orthorhombic Cu2MnSiS4 (space group Pmn21)
functional: r2SCAN
maximum local magnetic moment: 4.17 Bohr magnetons
saturation magnetization: 0.00 T
FM stabilisation energy against the most favourable competing order: -6 meV per magnetic atom
expt.: ordered moment = 4.1 μB (for Mn, 2 K, neutron powder diffraction)

NaCu2Te2 (space group P-3m1), wavelength: 633, thickness: 10
functional: r2SCAN
redness (a*): 21
CIELAB yellow-blue coordinate b*: -1
chroma C*: 21
total solar absorptance of a smooth, flat surface: 60 %
daylight transmittance at a film thickness of 10 nm: 87 %
bandwidth of hyperbolic dispersion: 0.39 eV

orthorhombic Y2AlGe3 (space group Pnma), (210) surface plane
functional: PBEsol
work function: 3.84 eV

triclinic CrVMoO7 (space group P-1)
functional: r2SCAN+U
density: 3.70 g/cm^3
signed distance to the hull of all other phases (positive above): 5 meV atom⁻¹

stannite-type Cu2MgSnS4
functional: HSE06
smallest HSE06 direct gap between the first and second conduction bands near the band edge (up to 5 eV): 1.50 eV

rhombohedral Hf2Te3 (space group R-3), (0001) surface plane
functional: r2SCAN
E_surf: 0.59 J m-2

orthorhombic Sr3Ga2N4 (space group Pnna)
functional: HSE06, with r2SCAN's spin-orbit correction
calculated photodiode band gap: 2.76 eV

orthorhombic K2ZnO2 (space group Ibam)
functional: HSE06, on the structure from r2SCAN
high-frequency dielectric constant (HSE06): 2.91